According to G0W0 with spin-orbit coupling, LiBiI₄ in P2/m has a computed band gap of 2.37 eV. According to HSE06, Ba₂Sc₂O₄(CO₃) in P3̄m1 has a computed band gap of 4.44 eV. At the r2SCANh level, MgCdO2 in R-3m (remark: without LO-TO splitting) shows a top optical phonon of 528 cm-1. At the full matrix elements in PBEsol, on HSE06's bands level, GaAlSb₂ in P4̄m2 (carriers: electrons) shows an electron mobility from full matrix elements of 1300 cm²/(V s). At the r2SCAN level, TiNbMn₂Co₄ in P4/mmm shows a volume of 12.9 Å³/atom. At the PBEsol level, LiNbB₄ in Immm shows an energy of formation of -0.45 eV/atom. At the r2SCAN+rVV10 level, ZrTi2O in Cmmm shows a bulk modulus of 155 GPa. At the r2SCAN level, BaIr2P2 in I4/mmm shows a density of 9.70 g/cm³, an energy above competing phases of 28 meV/atom, a cohesive energy of 5.59 eV/atom and a states at Fermi level of 0.49 per eV per atom. According to HSE06, BYNO (Ba₂YNbO₆) in I4/m has a computed band gap of 4.60 eV. When Ba2YNbO6 (Fm-3m) is measured, the band gap is 3.8 eV (powder, diffuse reflectance). According to r2SCAN, LaTh₂CuAs₄ in I4̄2d has a net moment of 0.00 μB/atom. At the r2SCAN level, InGa₃As₄ in P4̄3m shows a net moment of 0.00 μB/atom. According to r2SCAN+rVV10, Ba₂Pb(TeO₃)₃ in P3 has an energy of formation of -1.78 eV/atom. At the r2SCAN level, Li₃CaSbO₅ in P1̄ shows a net moment of 0.00 μB/atom. According to r2SCAN, CdInGeAsSeCl₂ in P3m1 has a computed least direct gap of 1.37 eV. At the r2SCAN level, the (101) surface of ReRuP in Pnma shows a surface energy of 2.37 J/m2. At the r2SCAN+U level, Ba₂SmMoO₆ in C2/m (remark: 4f moments left out) shows a largest atomic moment of 0.52 μB, a magnetisation of 0.00 T and a lead of parallel spins over the best other order of -14 meV per magnetic atom.